triclinic Cs<sub>3</sub>CuF<sub>6</sub> (space group P-1) by PBEsol => maximum spin magnetic moment on a single atom 1.113 μB
orthorhombic MgMoO<sub>4</sub> (magnesium molybdate) (space group Cmcm) by PBEsol => static ε<sub>r</sub> 7.0 [lab value: MgMoO4 (C2/m): static permittivity 7 (polycrystal, microwave measurement)]
monoclinic Cl<sub>2</sub>FOP (space group P2<sub>1</sub>/c), under 8 GPa pressure by r2SCAN+D3(BJ) => theoretical direct band gap 6.106 eV
hexagonal Al<sub>3</sub>Rh (space group P6<sub>3</sub>/mmc) by TPSS => electronic density of states near the Fermi level (within about 0.2 eV) 0.216 states/eV per atom
rhombohedral Al<sub>2</sub>GaInN<sub>4</sub> (space group R-3m), -3% [0001] uniaxial strain by r2SCAN => mean strain normal to the load axis 0.475 %
tetragonal BaLiP<sub>2</sub>Sc (space group I-4m2) by PBEsol (remark: doubtful) => ⟨ε<sub>∞</sub>⟩ 10.42, n<sub>avg</sub> (long-wavelength limit, mean over directions) 3.228
monoclinic Al<sub>7</sub>Ni (space group C2/m) by PBEsol => bulk resistivity at room temperature 9.9 uOhm cm
monoclinic BiBrMgS<sub>2</sub> (space group C2/m) by PET-MAD-S 1.6 (machine-learned potential) => formation enthalpy -1.15 eV/atom
trigonal BaBr<sub>6</sub>Ca<sub>2</sub> (space group P-31m) by LDA => directional harmonic mean hole mass ⟨1/m<sub>h</sub>*⟩⁻¹ 1.237 m_0
trigonal BiCs<sub>3</sub>Nb<sub>2</sub>O<sub>9</sub> (space group P-3m1) by PBEsol => lowest zone-centre optic mode frequency (negative when imaginary) -181.2 1/cm
hexagonal GeSn (space group P-6m2) by LDA => cell volume per atom 27.2 Å³ per atom
hexagonal GaPtSc (space group P6<sub>3</sub>/mmc) by HSE06 => bulk modulus B 133 GPa
monoclinic AlBGaInP<sub>4</sub> (space group Pm) by mBJ => theoretical E<sub>g</sub> 1.19 eV
tetragonal CGa<sub>2</sub>Mn<sub>2</sub>Y (space group P4/mmm) by LDA => magnetic moment per atom 0.26 μB per atom
Cd5S2Te3 (space group R3m) by HSE06 => theoretical E<sub>g</sub> 0.90 eV
orthorhombic AlSi<sub>2</sub>Y<sub>2</sub> (space group Immm), under biaxial strain of -1% in the (001) plane by HISS => lowest zone-centre optic mode frequency (negative when imaginary) 164.4 1/cm
hexagonal Pt<sub>3</sub>Ta<sub>4</sub> (space group P6/mmm) by r2SCAN => cell volume per atom 16.7 Å³ per atom
monoclinic Be<sub>3</sub>SeTe<sub>3</sub>Zn (space group Pm), under biaxial strain of +2% in the (100) plane, other dimensions fixed by PBEsol => lowest zone-centre optic mode frequency (negative when imaginary) 55.28 1/cm
rhombohedral GaN<sub>2</sub>Sc (space group R-3m), -1% [0001] uniaxial strain by WC => theoretical E<sub>g</sub> 1.35 eV
tetragonal Co<sub>2</sub>IrNb (space group P4/mmm), under biaxial strain of -0.8% in the (110) plane by LDA => cell volume per atom 12.4 Å³ per atom
cubic F<sub>6</sub>GaIn<sub>2</sub>Na (space group Fm-3m) by PBEsol => effective mass of electrons 0.46 m_0
chalcopyrite silver aluminum selenide, +1% [100] uniaxial strain by DD-RSH-CAM => theoretical direct band gap 2.814 eV [lab value: unstrained AgAlSe2 (chalcopyrite, I-42d): band gap 2.55 eV]
tetragonal Cu<sub>2</sub>O<sub>2</sub>Sr (space group I4<sub>1</sub>/amd) by PBEsol => formation enthalpy -1.40 eV/atom
triclinic H<sub>4</sub>In<sub>3</sub>S<sub>4</sub>Tl (space group P1) by r2SCAN+D3(BJ) (remark: doubtful) => length of lattice vector c 10.96 Å
Sr2H4Se3S (space group Cm) by r2SCAN+D3(BJ) => average S nearest-neighbor distance 1.343 Å, average Se nearest-neighbor distance 1.460 Å
rhombohedral N<sub>2</sub>O<sub>2</sub>Pt (space group R-3m) by LDA (remark: doubtful: it relaxed to a cell whose proportions differ from the given one's by over 8%) => cell volume per atom 12.3 Å³ per atom
orthorhombic Ca<sub>2</sub>Cl<sub>2</sub>SiSr (space group Immm) by rVV10 => electronic density of states near the Fermi level (within about 0.2 eV) 0.092 states/eV per atom, shear modulus (VRH average) 18.14 GPa, aggregate Young's modulus Y (VRH) 45.26 GPa, Voigt-Reuss-Hill Poisson ratio ν<sub>VRH</sub> 0.248, polycrystalline longitudinal sound velocity 4.516 km s⁻¹, polycrystalline shear wave velocity 2.615 km s⁻¹
monoclinic Al<sub>2</sub>As<sub>3</sub>PSr<sub>3</sub> (space group C2) by PET-OMat-S (machine-learned potential) (remark: without LO-TO splitting) => highest-frequency Γ mode without LO–TO splitting 376 1/cm
hexagonal AsAuN<sub>2</sub>Ti<sub>4</sub> (space group P-6m2) by MACE-MPA-0 (machine-learned potential) (remark: without LO-TO splitting) => highest-frequency Γ mode without LO–TO splitting 500 1/cm
tetragonal BaRu<sub>2</sub>Sb<sub>2</sub> (space group I4/mmm) by PET-OMat-S (machine-learned potential) => lowest zone-centre optic mode frequency (negative when imaginary) 76.85 1/cm
tetragonal AlMo<sub>2</sub>Sb<sub>3</sub> (space group P-4m2) by optB88-vdW => cell volume per atom 20.0 Å³ per atom
tetragonal AgCa<sub>2</sub>GaSe<sub>4</sub> (space group I-42m) by AM05 (remark: doubtful: it includes the strain energy of another functional's geometry) => formation enthalpy -1.03 eV/atom